We ran PET-OMAD-S+D3(BJ) (machine-learned potential) on Hg1 S2 Zn1 in P63mc, no. 186 and found that its volume is 21 Å³/atom. When Sr2ZrTiO6 in I4/m (+1.5% biaxial strain in the (100) plane, other dimensions held) is calculated with PBEsol, the mean distance to the nearest neighbour is 2.119 Å, the shortest distance from Zr to its first shell of neighbours is 2.089 Å and the longest distance from Zr to its first shell of neighbours is 2.105 Å. We ran PBEsol on a sheet of As2 Pb1 Si1 (remark: doubtful) and found that its ionization energy is 3.9 eV. When Sb2 Yb1 Zn2 in P-3m1, no. 164 (using the YbMg2Sb2 cell parameters) is calculated with PET-OMat-S (machine-learned potential) (remark: doubtful: it relaxed to a cell whose proportions differ from the given one's by over 8%), the shear modulus (Hill average) is 12.20 GPa, the Young's modulus (Hill average) is 33.00 GPa, the elastic constant C11 is 56.59 GPa, the elastic constant C12 is 44.57 GPa, the elastic constant C13 is 18.38 GPa and the elastic constant C33 is 61.83 GPa. When Sc2O2Se in I4/mmm is calculated with WC, the volume is 14 Å³/atom. When Cr2 Mn2 O8 Sr1 in C2/m, no. 12 is calculated with r²SCAN, the largest spin moment on one atom is 3.040 μB. We ran PBE on HfAl2 in Fd-3m (remark: without LO-TO splitting) and found that its highest zone-center phonon frequency is 486 cm-1. We ran GFN1-xTB (tight binding) on SC16 GaAs in Pa-3 and found that its shear modulus (Hill average) is 32.28 GPa, its Young's modulus (Hill average) is 80.61 GPa, its elastic constant C11 is 98.29 GPa, its elastic constant C12 is 30.95 GPa, its elastic constant C44 is 31.39 GPa and its Poisson's ratio (Hill average) is 0.248. When GaAs (F-43m) is measured, the shear modulus is 46.6 GPa, the Young's modulus is 119 GPa (single crystal) and the Poisson's ratio is 0.24. When B1 ZnO (biaxially strained by +0.5% in the (001) plane) is calculated with LDA (remark: without LO-TO splitting), the highest zone-center phonon frequency is 268 cm-1. When ZnO (P63mc) is measured, the highest zone-centre phonon is 552 cm⁻¹ (the silent B1 mode, at 10 K, by inelastic neutron scattering, on a single crystal). When spinel Y2CdS4 in Fd-3m (-3% biaxial strain in the (001) plane) is calculated with GLLB-SC, the mean electron effective mass is 0.27 m_e. We ran revPBE on a sheet of Br1 In1 and found that its electron affinity is 2.5 eV. We ran r²SCAN on Ga4 S1 Se2 Te1 in P3m1, no. 156 (remark: doubtful: it includes the strain energy of another functional's geometry) and found that its formation energy is -0.6 eV/atom.